{"formula": "Al4PAs3", "sg": "R3m", "case": "+2% biaxial strain in the (0001) plane", "xc": "PET-OMAD-S (machine-learned potential)", "Tr(κ_L)/3 at room temperature [W m-1 K-1]": 40.02, "κ_L (⊥ c, 300 K) [W m-1 K-1]": 45.51, "κ_l,avg (300 K, no isotope scattering) [W m-1 K-1]": 40.02}
{"formula": "WNi8", "sg": "I4/mmm", "xc": "DFT-LDA", "formation energy per atom [eV/atom]": -0.10}
{"formula": "Ba1 Nb1 O9 Sn2 Sr2", "sg": "P3m1, trigonal", "xc": "r2SCAN meta-GGA", "density [g cm⁻³]": 6.291, "mean nearest-neighbor separation [Å]": 2.184, "lattice constant a [Å]": 5.807, "cell parameter along the c axis [Å]": 7.113, "mean distance d_avg of the 6 nearest atoms from the Nb site [Å]": 2.023}
{"formula": "NbRuIrCo", "sg": "Pmmm", "case": "+1.6% biaxial strain in the (001) plane, other dimensions held", "xc": "HSE06 hybrid DFT", "calculated band gap [eV]": 0.00}
{"formula": "Br1 Te1 Y1", "sg": "P4/nmm, tetragonal", "xc": "PET-OMat-S+D3(BJ) (machine-learned potential)", "G_VRH [GPa]": 26.14, "aggregate Young's modulus Y (VRH) [GPa]": 68.62, "single-crystal elastic constant C11 [GPa]": 81.35, "single-crystal elastic constant C12 [GPa]": 59.52, "single-crystal elastic constant C13 [GPa]": 36.41, "single-crystal elastic constant C33 [GPa]": 122.4}
{"formula": "Al1 Cu3 O6 Sc2", "sg": "C2/m, monoclinic", "xc": "r²SCAN-L", "average electron effective mass [m₀]": 1.09}
{"formula": "As1 B3 P1 Sb1", "sg": "P3m1, trigonal", "xc": "PBEsol on HSE06 bands + SOC", "spherically averaged electron mobility μ_n (300 K) [cm²/Vs]": 872.5, "ab-plane electron mobility μ_e at room temperature [cm²/Vs]": 889.0, "μ_n (∥ c, T = 300 K) [cm²/Vs]": 839.7, "electron mobility parallel to the applied stress at room temperature [cm²/Vs]": 839.7, "average electron mobility perpendicular to the stress at room temperature [cm²/Vs]": 889.0, "Tr(μ_h)/3 at room temperature [cm²/Vs]": 2206}
{"formula": "C1 Ge4 Si1", "sg": "P3m1, trigonal", "case": "under an applied pressure of 1.5 GPa", "xc": "HSE06 hybrid DFT", "N(E) within ~0.2 eV of E_F [states/eV per atom]": 0.057}
{"formula": "Cu1 Si1 Sr1", "sg": "P6₃/mmc, hexagonal", "xc": "r²SCAN-L", "mean atomic volume [A^3/atom]": 22.6}
{"formula": "Co2 Ge2 Nb1 Ta1", "sg": "P4̄m2, tetragonal", "xc": "DFT (PBEsol)", "mean atomic volume [A^3/atom]": 15.0}
{"formula": "Pt1 Ti3 Zn2", "sg": "P3̄m1, trigonal", "xc": "PET-OMat-S (machine-learned potential)", "mean atomic volume [A^3/atom]": 15.7}
{"formula": "Ge1 Mg1 N2", "sg": "R3̄m, rhombohedral", "xc": "N12", "harmonic mean of the directional hole effective masses [m₀]": 0.716}
{"formula": "Gd1 O1 Se2 Te1", "sg": "P4/nmm, tetragonal", "xc": "SevenNet-l3i5 (machine-learned potential)", "K_0 [GPa]": 59}
{"formula": "Ca6 O1 Sn2", "sg": "Fm3̄m, cubic", "xc": "HSE06 hybrid DFT", "mean atomic volume [A^3/atom]": 26.6}
{"formula": "Hf1 In1 Pd2", "sg": "Cmmm, orthorhombic", "xc": "DFT-LDA", "N(E) within ~0.4 eV of E_F [states/eV per atom]": 0.507}
{"formula": "K2NiF4-type Ca₂SiO₄", "case": "biaxial ε_∥ = +1%, (100) plane", "xc": "HSE06 hybrid DFT", "remark": "without LO-TO splitting", "highest optical phonon frequency at Γ [cm⁻¹]": 761}
{"formula": "Lu2InSn3O6", "sg": "C2/m", "xc": "DFT (PBEsol)", "mean distance d_avg of the 6 nearest atoms from the In site [Å]": 2.201}
{"formula": "Ag1 Ge1 N1 O1", "sg": "Pmc2₁, orthorhombic", "xc": "r2SCAN meta-GGA", "static dielectric constant κ": 8.1}
{"formula": "Co2 Fe1 Ru1 Sc2 Zr2", "sg": "I4mm, tetragonal", "case": "biaxial ε_∥ = +2.4%, (001) plane", "xc": "r2SCAN meta-GGA", "(001) out-of-plane strain [%]": -1.182}
{"formula": "L12 NbZn₃", "sg": "Pm3̄m, cubic", "xc": "r2SCAN meta-GGA", "density [g cm⁻³]": 8.082, "mean nearest-neighbor separation [Å]": 2.759, "lattice constant a [Å]": 3.902, "mean distance d_avg of the 12 nearest atoms from the Zn site [Å]": 2.759, "expt.": "a = 3.932 Å (Cu3Au type)"}
{"formula": "LiTiPtTl", "sg": "F-43m", "xc": "DFT (PBEsol)", "K_0 [GPa]": 132}
{"formula": "Hf3TaNi2", "sg": "Fmm2", "xc": "r2SCAN meta-GGA", "formation energy per atom [eV/atom]": -0.29}
{"formula": "S1 Sn1", "sg": "P3m1, trigonal", "xc": "LDA (VWN)", "calculated lowest direct bandgap [eV]": 1.206, "expt.": "S1 Sn1 (orthorhombic, Pnma): smallest direct gap 1.3 eV"}
{"formula": "Cd1 S1 Se2 Zn2", "sg": "Cm, monoclinic", "case": "+3% [100] uniaxial strain", "xc": "DD-r²SCANH", "calculated lowest direct bandgap [eV]": 2.395}
{"formula": "ordered CdS₀.₂Se₀.₈", "sg": "R3m, rhombohedral", "xc": "Stillinger-Weber (force field)", "mean atomic volume [A^3/atom]": 27.1}
{"formula": "TiSe2", "sg": "R3m", "xc": "r²SCAN+D3(BJ)", "mean atomic volume [A^3/atom]": 22.0, "expt.": "TiSe2 (P-3m1): volume 21.60 Å³/atom (diffraction)"}
{"formula": "Hf2CuPdAl2", "sg": "C2/m", "xc": "DFT (PBEsol)", "K_0 [GPa]": 147}
{"formula": "K2LiOCl", "sg": "P4/mmm", "xc": "DFT (PBEsol)", "remark": "without LO-TO splitting", "highest optical phonon frequency at Γ [cm⁻¹]": 693}
{"formula": "ordered Si₀.₅Ge₀.₅O₂", "sg": "P1, triclinic", "case": "(100)-plane biaxial strain: +1%, cell clamped out of plane", "xc": "MACE-MPA-0 (machine-learned potential)", "strain-induced change in total energy [meV/atom]": 0.721, "⟨σ_∥⟩ (tension positive) [GPa]": 0.800}
{"formula": "Fe1 Rh2 Sn1", "sg": "I4/mmm, tetragonal", "xc": "DFT (PBEsol)", "remark": "not the ground state", "formation energy per atom [eV/atom]": -0.24}
{"formula": "C2 Nb2 Ti1", "sg": "R3̄m, rhombohedral", "xc": "DFT (PBEsol)", "single-crystal elastic constant C33 [GPa]": 459.8, "single-crystal elastic constant C44 [GPa]": 112.4, "intraband plasma frequency ω_p (isotropic average) [eV]": 2.935, "unscreened plasma energy in the basal plane [eV]": 2.991, "c-axis Drude plasma frequency [eV]": 2.820, "ρ_0λ averaged over transport directions [10⁻¹⁶ Ω m²]": 25.22}
{"formula": "B3 Nb1", "sg": "R3̄m, rhombohedral", "case": "lattice parameters set to MoB₃ values", "xc": "r2SCAN meta-GGA", "mean nearest-neighbor separation [Å]": 1.857, "mean distance d_avg of the 12 nearest atoms from the Nb site [Å]": 2.336}